Simulation summary

MnP-type FeP (space group Pnma, orthorhombic), -0.5% biaxial strain in the (001) plane by PBE => largest spin moment on one atom 0.661 μB, energy relative to the unstrained cell 0.741 meV/atom, mean in-plane stress, positive in tension -1.967 GPa [experiment: unstrained FeP (orthorhombic MnP-type, Pnma): ordered moment 0.4 μB (for Fe, neutron powder diffraction)]
CaMnSb2 (space group I4/mmm) by PET-OMat-S (machine-learned potential) (remark: not the ground state) => shear modulus (Hill average) 19.31 GPa, Young's modulus (Hill average) 48.36 GPa, elastic constant C11 71.31 GPa, elastic constant C12 22.87 GPa, elastic constant C13 19.09 GPa, elastic constant C33 40.19 GPa
GeSiCSn (space group Pmn2₁, orthorhombic), +1.5% uniaxial strain along [100] by rSCAN => density of states within about 0.2 eV of the Fermi level 0.264 states/eV per atom
InGaPAs (space group Pm) by PBEsol => shortest distance from In to its first shell of neighbours 2.529 Å, longest distance from In to its first shell of neighbours 2.626 Å
RuNiSi₂ (space group P2₁, monoclinic) by PBEsol (remark: without LO-TO splitting) => top optical phonon 441 cm⁻¹
monoclinic Cr3Se4 (space group C2/m), +2% uniaxial strain along [010] by PBE => lattice constant a 13.26 Å, lattice constant b 3.747 Å, lattice constant c 6.397 Å, density 5.550 g/cm³, mean distance to the nearest neighbour 2.551 Å, shortest distance from Se to its first shell of neighbours 2.516 Å [experiment: Cr3Se4 (C2/m): b = 3.607 Å (diffraction, on the paper's own axes); unstrained Cr3Se4 (monoclinic, NiAs-related, C2/m): density 5.818 g/cm³ (X-ray density, X-ray diffraction)]
ordered HgS₀.₅Se₀.₅ (space group P3m1, trigonal) by MACE-MPA-0 (machine-learned potential) => shear modulus (Hill average) 12.89 GPa, Young's modulus (Hill average) 35.12 GPa, elastic constant C11 59.29 GPa, elastic constant C12 35.80 GPa, elastic constant C13 29.55 GPa, elastic constant C33 75.42 GPa
GaAlAsSb (space group P3m1, trigonal), +1.8% shear strain between [1-100] and [0001] by PBEsol => mean distance to the nearest neighbour 2.519 Å, shortest distance from Sb to its first shell of neighbours 2.604 Å, longest distance from Sb to its first shell of neighbours 2.646 Å